DFT results

When a two-dimensional crystal of GaInSeTe is calculated with PBE+D3(BJ) (remark: doubtful), the CBM depth below vacuum is 4.46 eV.
We ran HSE on a two-dimensional crystal of boron nitride (BN) (bilayer, 180° twist, N above a hollow site) (remark: doubtful: the step to a band edge, which was taken from another method's bands, may not hold here) and found that its CBM depth below vacuum is 1.16 eV.
When Ge<sub>2</sub>N<sub>2</sub>O (Cmc2<sub>1</sub>) is calculated with PET-OMat-S (machine-learned potential), the atomic volume is 14.2 Å³/atom. As measured, Ge2N2O (Cmc21) has a volume of 13.68 Å³/atom (diffraction).
When a two-dimensional crystal of ordered In<sub>0.5</sub>Ga<sub>0.5</sub>S is calculated with LAK (remark: doubtful), the CBM depth below vacuum is 4.15 eV.
When a two-dimensional crystal of SSeZr is calculated with PET-MAD-S 1.6+D3(BJ) (machine-learned potential), the enthalpy of formation is -1.65 eV atom⁻¹.
We ran GGA-PBE on AuO<sub>2</sub>Pb (P6<sub>3</sub>/mmc) and found that its atomic volume is 19.0 Å³/atom.
We ran HSEsol on a two-dimensional crystal of plumbous iodide (PbI<sub>2</sub>) and found that its ionization potential (IP) is 6.99 eV.
We ran PET-OMat-S (machine-learned potential) on CdZnSe2 (P63mc) and found that its enthalpy of formation is -0.64 eV atom⁻¹.
When BrClPd (P3m1) (SL with (m, n) = (3, 3)) is calculated with rev-vdW-DF2, the mass per unit volume is 5.459 g/cm³, the average nearest-neighbor distance ⟨d<sub>NN</sub>⟩ is 2.579 Å, the a-axis lattice constant is 3.760 Å, the cell parameter along the c axis is 16.53 Å, the average nearest-neighbor distance around Br (CN = 3) is 2.644 Å and the average nearest-neighbor distance around Cl (CN = 3) is 2.530 Å.
When a sheet of GeSSe (two layers, parallel, Se over Se) is calculated with PBEsol+D3(BJ) (remark: doubtful), the work function Φ is 6.01 eV.
We ran PBE+D3(BJ) on a two-dimensional crystal of BiScSe<sub>2</sub>Te (two monolayers stacked with a 180° twist, tellurium above deeper-lying selenium) (remark: doubtful) and found that its CBM depth below vacuum is 6.14 eV.
We ran GGA-PBE on AgAuLi<sub>2</sub>O<sub>4</sub>Pd<sub>2</sub> (Pmm2) (SL with (m, n) = (2, 2)) (remark: doubtful: the gap is so narrow that the bands may be inverted) and found that its hole conductivity effective mass (directional harmonic mean) is 0.477 m₀.
We ran r²SCAN on InNi<sub>2</sub>Sb (Pmn2<sub>1</sub>) (remark: doubtful: it includes the strain energy of another functional's geometry) and found that its enthalpy of formation is -0.15 eV atom⁻¹.
We ran GGA-PBE on Sc2AlN3 (Immm) and found that its mass per unit volume is 4.147 g/cm³, its average nearest-neighbor distance ⟨d<sub>NN</sub>⟩ is 2.141 Å, its a-axis lattice constant is 3.085 Å, its cell length b is 4.466 Å, its cell parameter along the c axis is 9.237 Å and its average nearest-neighbor distance around Al (CN = 6) is 2.149 Å.
When AlAsBSb (Pm) (SL with (m, n) = (3, 3)) is calculated with GGA-PBEsol, the theoretical energy gap is 0.00 eV.
We ran GGA-PBE on CaSiSr (Pnma) and found that its enthalpy of formation is -0.36 eV atom⁻¹.